According to LAK, a neutral v_{Hf} center in HfMg (space group R3̄m) (32-atom cell, Hf-rich) (remark: doubtful: it includes the strain energy of another functional's geometry) has a defect formation enthalpy ΔHf of 2.0 eV.

According to DFT (PBE), the beta-Ga₂O₃(100) surface (11.9 Å film) (remark: doubtful: it includes the strain energy of another functional's geometry) has an E_surf of 0.5 J m-2.

At the PET-OMat-S (machine-learned potential) level, Au₃CoTh₂ (space group P6̄m2) shows a formation energy from the elements of -0.5 eV per atom.

At the DFT (PBEsol) level, GaInB₂N₄ (space group I4̄) shows an a-axis length of 4.309 angstrom and a c lattice constant of 7.684 angstrom.

According to r2SCAN meta-GGA, the CsCl-type CoTi(110) surface (10.5 Å film) (remark: doubtful) has a work function φ of 4.2 eV.

According to DFT (PBEsol), the MgGeAs₂(010) surface (space group Pna2₁) (8.4 Å film) has an ionisation energy of 5.2 eV.

According to DFT (PBE), a H_{O} center in NiCoO₂ (space group R3̄m) (1 in 14) has a ΔE_sub of 2.2 eV.

According to SevenNet-0 (machine-learned potential), Y₂O₃ (space group R3̄c) has a bulk modulus K of 138 GPa. As measured, Y2O3 (Ia-3) has a bulk modulus of 143 GPa.

According to DFT-LDA, a Se_{N} center (site 3 of 6) in AlGa₃In₂N₆ (space group P3m1) (1 in 24) (remark: doubtful: it includes the strain energy of another functional's geometry) has a ΔE_sub of 2.2 eV.

According to DFT (PBEsol), a sheet of Hf2ZrS6 has an ionisation energy of 6.3 eV.

According to MS2, P substituting for Si (next to 4 Si) in GeSi2 (space group P3m1) (1 in 16) (remark: doubtful: the moment doesn't fit the electron count, so bands are partly filled on this k-mesh) has a total spin magnetic moment of the cell of 0.556 μB and a maximum local spin moment of 0.031 μB.

At the r2SCAN meta-GGA level, a neutral Co_{Sb} center in CoSb₃ skutterudite (32-atom cell) shows a maximum host-atom displacement of 0.275 angstrom.

According to r2SCAN meta-GGA, the antifluorite Na₂O(111) surface (19.2 Å film) (remark: doubtful: it includes the strain energy of another functional's geometry) has an E_surf of 0.4 J m-2.

At the DFT-LDA level, MnBaGe (space group P4/nmm) (remark: doubtful: this method may have relaxed the cell to another structure than the given one) shows a V/N of 26 Å³ per atom. Measurements on it find a volume of 26.73 Å³/atom (diffraction).

At the DFT (PBEsol) level, the TiAg₄S₄(100) surface (space group I4̄2m) (8.8 Å film) shows an ionisation energy of 5.3 eV.

At the DFT-LDA level, a thin film exposing the (110) face of Si₂N₂O (about 9 Å thick, with P for the outermost N) shows an ionisation energy of 5.9 eV.

According to DFT (PBE), a Fe_{Ga} center (site 4 of 5) in Ga₅InAs₆ (space group Cm) (10% Fe) has an a-axis length of 21.19 angstrom, a unit-cell edge length b of 4.089 angstrom, a c lattice constant of 6.769 angstrom, an average bond length at the dopant site (4 nearest neighbors) of 2.405 angstrom and a ΔV_atom/V_atom of -1.036 %.

At the PW91 level, the alpha-Zr(112̄0) surface (space group P6₃/mmc) (9.7 Å film) shows a D(E) averaged from about 0.2 eV below to about 0.2 eV above EF of 1.117 states/eV per atom.

At the r2SCAN meta-GGA level, a sheet of BiSbSeTe2 shows an EA of 4.4 eV.

According to DFT-LDA, GaInAs₂ (space group P1) has a computed energy gap between occupied and unoccupied states of 0.000 eV.

At the DFT-LDA level, TiZrC₂ (space group R3̄m) (remark: doubtful: it includes the strain energy of another functional's geometry) shows a formation energy from the elements of -0.9 eV per atom.

According to r2SCAN+D3(BJ), MoW₂NbSe₈ (space group P3m1) has an a-axis length of 3.337 angstrom and a c lattice constant of 25.95 angstrom.

According to DFT (PBE), RbO3Cl (space group R3m) (remark: doubtful) has a c lattice constant of 9.224 angstrom. In the lab, it shows a = 6.092, c = 8.173 Å (diffraction).

At the DFT (PBEsol) level, YKS₂ (space group R3̄m) shows a computed E_gap of 2.2 eV. In the lab, YKS2 (R-3m) shows a band gap of 4.01 eV (doped, band edge in photoluminescence excitation).

According to PET-OMAD-S+D3(BJ) (machine-learned potential), ZnNaAs (space group P4/nmm) has a V/N of 19 Å³ per atom.

According to DFT (PBEsol), the AlTi(010) surface (space group C2/m) (10.2 Å film) has an average nearest-neighbor distance of 2.685 angstrom, a film thickness measured between the outermost atomic centers of 8.695 angstrom and a minimum distance between any two atoms of 2.624 angstrom.

At the DFT (PBE) level, the MnP-type NiGe(010) surface (3.5 Å film) shows an E_surf of 1.2 J m-2.

According to r2SCAN meta-GGA, the Cu₂AgCo(112̄0) surface (space group P6̄m2) (7.8 Å film) has a magnetic moment per atom of 0.5 Bohr magnetons per atom.

According to r2SCAN meta-GGA, Al₂TiZrSb₂ (space group F222) has a formation energy from the elements of -0.4 eV per atom.

At the RPBE level, the L12 Zn₃Ti(111) surface (8.9 Å film) shows a D(E) averaged from about 0.2 eV below to about 0.2 eV above EF of 0.835 states/eV per atom.

At the DFT-LDA level, the (110) surface of rock-salt CsF (space group Fm-3m) (12.6 Å film) (remark: doubtful: it includes the strain energy of another functional's geometry) shows an E_surf of 0.3 J m-2.

At the DFT (PBE) level, the (110) surface of LaOF (space group F-43m) (6.1 Å film) shows an average nearest-neighbor distance of 2.418 angstrom, a film thickness measured between the outermost atomic centers of 4.444 angstrom and a minimum distance between any two atoms of 2.339 angstrom.